MgTa2S4 in Imm2, at 12 GPa
functional: HSE
computed E_g: 0.6 eV

Sc2Ga4AlInO12 in C2
functional: GLLB-SC
computed E_g: 5.3 eV

LuVNO in P4/mmm
functional: HSE
computed E_g: 2.0 eV

Pd3WSe5 (palladium tungsten selenide) in R3
functional: PBEsol+DMFT
computed E_g: 0.0 eV

ordered Hf0.75Zr0.25O2 in I-42m, ε_biax = +2% in the (001) plane, all other strains zero
functional: GGA-PBEsol
computed E_g: 4.1 eV

KLiNb2S6 (potassium lithium niobium sulfide) in R3
functional: MN15
computed E_g: 3.5 eV

fcc argon, at a pressure of 8 GPa
functional: B1WC
computed E_g: 10.9 eV
experimental value: Ar (fcc, Fm-3m) at ambient pressure: band gap = 14.2 eV

CO2 in Pbcn, at 3 GPa
functional: vdW-DF3-opt2
computed E_g: 6.5 eV

1T-vanadium(IV) selenide, at a pressure of 0.5 GPa
functional: r2SCAN+rVV10
computed E_g: 0.0 eV

PbSnO3 in I4/mcm, +1.5% biaxial strain in the (001) plane, other dimensions held
functional: GGA-PBEsol
computed E_g: 1.4 eV
experimental value: unstrained PbSnO3 (Fd-3m): band gap = 2.8 eV (powder, UV-vis diffuse reflectance)

TiWCSi in R3m, +1.2% biaxial strain in the (0001) plane
functional: HSE
computed E_g: 0.0 eV

Rh-Pd-Zn compound RhPd4Zn5 in P4/mmm, uniaxial strain ∥ [001]: +3%
functional: HSE12s
computed E_g: 0.0 eV